In experiments on AlN (F-43m), the smallest direct gap is 5.93 eV (film, spectroscopic ellipsometry). The (10$\bar{1}$0) facet of layered hexagonal AlN (slab thickness = 11.4 Å) was studied in PBE0@PBE, where its calculated smallest direct gap equals 3.768 eV. Experimentally, Ga0.75Al0.25As (alloy, F-43m) has a band gap of 1.81 eV (film, 300 K, direct, reflectivity). Within GLLB-SC, the (11-20) surface of Ga3AlAs4 [P3m1] (6.0 Å film) is found to have a calculated smallest direct gap of 1.874 eV. rhombohedral Ga$_2$CS [R3m] was studied in HSE06@PBE, where its calculated smallest direct gap equals 1.850 eV. In the lab, MgZnO2 (alloy, P63mc) shows a band gap of 4.5 eV (film). The (11-20) surface of MgZnO2 [P3m1] (9.9 Å film) was studied in r²SCAN+rVV10, where its calculated smallest direct gap equals 2.474 eV. When bulk ZnTe (cubic, F-43m) is measured, the band gap is 2.28 eV (300 K, direct). Within PBE0@PBE, the (110) facet of sphalerite ZnTe (slab thickness = 4.3 Å) is found to have a calculated smallest direct gap of 3.997 eV. In experiments on ZrO2 (tetragonal, P42/nmc), the smallest direct gap is 5.87 eV (film, nanostructure, 5 nm layers in Al2O3 nanolaminate, Al2O3 absorption subtracted, optical transmission and reflection). Within HSE06@PBE, the (100) facet of tetragonal ZrO$_2$ (slab thickness = 3.6 Å) is found to have a calculated smallest direct gap of 5.549 eV. Experimentally, bulk Si (Fd-3m) has a smallest direct gap of 3.4 eV (300 K). The (110) facet of diamond cubic Si (15.5 Å film with H-terminated surfaces) was studied in DFT (PBE), where its calculated smallest direct gap equals 0.899 eV. An ultrathin sheet of monoclinic ZrSn$_2$PtSe$_8$ [P2/m] (thickness 1 layer) was studied in DFT (PBEsol), where its calculated smallest direct gap equals 0.381 eV. monoclinic Hg$_2$P$_3$Cl [C2/c] was studied in PBE0@PBE, where its calculated smallest direct gap equals 2.921 eV. When bulk CdSe (sphalerite, F-43m) is measured, the band gap is 1.7 eV (300 K, direct). Within HSE06 hybrid DFT, the (110) surface of zinc-blende CdSe [F-43m] (10.9 Å film) is found to have a calculated smallest direct gap of 2.090 eV. Within PBE0@PBE, the (001) surface of SrI2 [Pnma] (17.0 Å film) is found to have a calculated smallest direct gap of 4.627 eV. Measurements on bulk SnO2 (rutile, P42/mnm) find a band gap of 3.7 eV (0 K). Within RPBE, the (0001) facet of trigonal SnO$_2$ [P3$_1$21] (slab thickness = 10.4 Å) is found to have a calculated smallest direct gap of 1.865 eV. Within AM05, the (11$\bar{2}$0) facet of trigonal Si$_2$GeSn [P3m1] (8.2 Å film with H-terminated surfaces) is found to have a calculated smallest direct gap of 1.468 eV. monoclinic Mg$_3$Zn$_2$O$_5$ [C2/m] was studied in DFT (PBE), where its calculated smallest direct gap equals 3.245 eV. Within DFT (PBE), the (110) facet of orthorhombic Na$_2$LiGaAs$_2$ [Cmce] (slab thickness = 13.9 Å) is found to have a calculated smallest direct gap of 0.783 eV. Within HSE06 hybrid DFT, GeSiN2O [P21] is found to have a calculated smallest direct gap of 5.481 eV. The (11-20) surface of MgCdS2 [P3m1] (6.0 Å film) was studied in HSE06@PBE, where its calculated smallest direct gap equals 3.654 eV. An ultrathin sheet of 3R-MoS$_2$ [R3m] (3 layers thick) was studied in HSE06@PBE, where its calculated smallest direct gap equals 2.087 eV. Within HSE06@PBE, the (100) facet of tetragonal CdZn$_2$S$_3$ [I$\bar{4}$m2] (slab thickness = 7.9 Å) is found to have a calculated smallest direct gap of 2.948 eV. When bulk AlAs (zincblende, F-43m) is measured, the smallest direct gap is 3.14 eV (300 K, transmission). The (110) facet of zinc-blende AlAs (slab thickness = 10.1 Å) was studied in HSEsol, where its calculated smallest direct gap equals 1.913 eV. Experiment gives ZrTiO4 (alloy, Pbcn) a band gap of 3.65 eV (diffuse reflectance at room temperature). orthorhombic ZrTiO$_4$ [P2$_1$2$_1$2] was studied in SCAN, where its calculated smallest direct gap equals 3.083 eV. The (11$\bar{2}$0) facet of trigonal MgZn$_3$S$_2$Se$_2$ [P3m1] (slab thickness = 10.0 Å) was studied in PW91, where its calculated smallest direct gap equals 2.154 eV. Experiment gives bulk CdF2 (Fm-3m) a smallest direct gap of 8.4 eV. Within WC, the (111) facet of cubic CdF$_2$ (slab thickness = 6.2 Å) is found to have a calculated smallest direct gap of 3.472 eV. Measurements on GaP (P63mc) find a band gap of 2.19 eV (nanostructure, film, 10 K, photoluminescence excitation). Within HSE06@PBE, the (11$\bar{2}$0) facet of hexagonal GaP (slab thickness = 7.7 Å) is found to have a calculated smallest direct gap of 2.580 eV.